First-principles data

orthorhombic ZrGeSiN₄ (Imma), (001) biaxial strain, ε = -0.5% | r²SCAN | calculated band gap: 0.84 eV
monoclinic YCuGeS₃ (P2₁/m) | PET-MAD-S 1.6 (machine-learned potential) | lowest optical phonon at the zone centre (negative if imaginary): 63.13 cm⁻¹
trigonal SbGa₃P₄ (P3m1) | GFN1-xTB (tight binding) (remark: without LO-TO splitting) | top optical phonon: 342 cm-1
triclinic Ag₂CdZn₃Ga₂S₈ (P1), at p = 2 GPa | HSE | calculated band gap: 2.76 eV
trigonal Sr₂Ni₃ (P3̄m1) | AM05 | volume: 24.4 Å³/atom
trigonal InZnVF₆ (P312), nonmagnetic calculation | SCAN (remark: doubtful: it includes the strain energy of another functional's geometry) | energy relative to the ferromagnetic start: 1638 meV per V atom
orthorhombic Cu₃SeF₈ (C222) | GGA-PBEsol | largest spin moment on one atom: 0.334 μB
B2 IrAl (Pm-3m), +1.5% uniaxial strain along [001] | OFR2 (remark: doubtful) | mean Fermi velocity: 4.157 10⁵ m/s
cubic Rb₂AgRhCl₆ (Fm3̄m) | OFR2 | hole mass (harmonic mean over directions): 2.566 m_e
rhombohedral Mg₂InSbO₆ (R3) | PBEsol+D3(BJ) (remark: doubtful) | hole mass (harmonic mean over directions): 3.073 m_e
tetragonal Li₂MgSiTe₄ (I4̄), same cell size and shape as Li₂MgGeTe₄ | HSE | calculated smallest direct gap: 2.672 eV
chalcopyrite AgAlS₂ (I4̄2d), (100) biaxial strain, ε = -1% | BEEF-vdW | calculated smallest direct gap: 2.122 eV; vs measured: unstrained AgAlS2 (I-42d): band gap = 3.13 eV (single crystal, room-temperature gap)
tetragonal Sr₃Al₂O₆ (I4/mmm), (100) biaxial strain, ε = -1.2% | GGA-PBEsol | calculated smallest direct gap: 2.376 eV; vs measured: unstrained Sr3Al2O6 (Pa-3): band gap = 6.3 eV
NiCoAl4 (P3m1) | MS-B86bl | spin polarisation near the Fermi level: -11.72 % | largest spin moment on one atom: 0.881 μB
H4MnO2Cl2 (C2/m), +3% uniaxial strain along [001] | HSE (remark: not the ground state) | calculated band gap: 5.06 eV
beta-quartz SiO₂, [0001] axis strained by +2.4%, remaining dimensions unchanged | GW (G0W0@PBE) | calculated band gap: 8.61 eV; vs measured: unstrained SiO2 (α-quartz, P3121): band gap = 8.9 eV
Cd4Sn3Se2Te5 (R3m) | PET-OMat-S (machine-learned potential) | energy of formation: -0.33 eV/atom
tetragonal TaCoNiGa (P4₂/mmc) | HSE12s (remark: doubtful: it includes the strain energy of another functional's geometry) | energy relative to the F-43m order: -459.0 meV/atom
rhombohedral ordered Hg₀.₄Zn₀.₆Te (R3m) | HSE | volume: 31.5 Å³/atom
TaNbRu4 (P-3m1) | PET-OMat-S (machine-learned potential) | lowest optical phonon at the zone centre (negative if imaginary): -66.86 cm⁻¹
triclinic CH₂As₄ (P1) | PET-OMat-S+D3(BJ) (machine-learned potential) (remark: doubtful: it relaxed to a cell whose proportions differ from the given one's by over 8%) | lowest optical phonon at the zone centre (negative if imaginary): 45.56 cm⁻¹
rhombohedral BiInS₃ (R3m) | r2SCAN+D4 | hole mass (harmonic mean over directions): 0.821 m_e
Al4N2PAs (R3m), +2.4% biaxial strain in the (11-20) plane | r²SCAN | lattice constant a: 3.537 Å | lattice constant c: 36.05 Å | density: 3.145 g/cm³ | mean distance to the nearest neighbour: 2.050 Å | shortest distance from N to its first shell of neighbours: 1.909 Å | longest distance from N to its first shell of neighbours: 2.168 Å
C18H10Cl2O2Te2 (P21/c) | mTASK | hole mass (harmonic mean over directions): 4.034 m_e
W3Pb (Pm-3n) | r²SCAN (remark: doubtful: two programs disagree under PBEsol) | extinction coefficient at 589 nm: 3.106
trigonal MgCd₃Zn₂S₆ (P3m1), (112̄0) biaxial strain, ε = -2% | HSE | strain normal to the (11-20) plane: 2.195 %
Sb3Se4 (P63/m) | r2SCAN+SOC | energy of formation: -0.07 eV/atom
stibnite Sb₂S₃ | r2SCAN+D3(BJ) (remark: doubtful: it includes the strain energy of another functional's geometry) | energy of formation: -0.37 eV/atom; vs measured: formation enthalpy = -36 kcal/mol (298 K)
hexagonal LiVTe₂ (P6₃/mmc) | r²SCAN | energy of formation: -0.61 eV/atom
InSbSeTe2 (R3m), at 8 GPa | TASK | calculated band gap: 0.00 eV
orthorhombic RhCu₄Al₇ (Cmm2), at p = 16 GPa | LDA | volume: 12.4 Å³/atom
trigonal Ti₂Nb₂CN (P3m1) | WC | density of states within about 0.2 eV of the Fermi level: 0.730 states/eV per atom